Simulation summary

TiMn₆Al₃As₃ (P6̄m2) / PBEsol / volume: 14 Å³/atom
In8PAs7 (I-42m), at 1 GPa / PBEsol / volume: 27 Å³/atom
NiPtAg2Cu4 (P4/mmm), -1.2% biaxial strain in the (001) plane / EAM (force field) / volume: 13 Å³/atom
AgTaO₃ (Pm3̄m) / AM05 / volume: 12 Å³/atom [measured: AgTaO3 (R3c): volume = 12.10 Å³/atom (diffraction)]
matlockite (PbFCl), -3% biaxial strain parallel to (100) / r2SCAN / volume: 20 Å³/atom [measured: unstrained PbFCl (P4/nmm): volume = 20.40 Å³/atom (diffraction)]
NaGa₄ (I4/mmm), -1.2% biaxial strain parallel to (001) / PBEsol (remark: doubtful) / volume: 19 Å³/atom [measured: unstrained NaGa4 (I4/mmm): volume = 19.96 Å³/atom (diffraction)]
SnWO5 (I4mm) / PBE / volume: 19 Å³/atom
Au7In3 (C2) / PBE / volume: 19 Å³/atom [measured: Au7In3 (P-3): volume = 18.32 Å³/atom (diffraction)]
Ni₃SO₆ (R3), -0.75% biaxial strain parallel to (0001) / MACE-MPA-0 (machine-learned potential) (remark: not the ground state) / volume: 9 Å³/atom
WMo (Cmmm), -2.4% biaxial strain parallel to (001) / EAM (force field) / volume: 15 Å³/atom
Ba₃FeN₃ (P6₃/m), -4.5% biaxial strain parallel to (0001) / MACE-MPA-0 (machine-learned potential) / volume: 22 Å³/atom
In₂Ga₂Se₃Te (Cm), +2% biaxial strain parallel to (100) / LDA / volume: 28 Å³/atom